According to r2SCAN, SrCu3 (R-3m) has an energy of formation of -0.07 eV/atom.
At the LDA level, Al2 In1 S2 Se2 (Cm, monoclinic) (remark: doubtful: it includes the strain energy of another functional's geometry) shows an energy of formation of -0.76 eV/atom.
At the optB88-vdW level, CaAg2 (Imma) (remark: doubtful: it includes the strain energy of another functional's geometry) shows an energy of formation of -0.36 eV/atom. Measurements on it find a formation enthalpy of -72.31 kJ/mol (KHg2 type, solution calorimetry).
According to TM, Mg5 Y1 (P6/mmm, hexagonal) has an energy of formation of 0.00 eV/atom.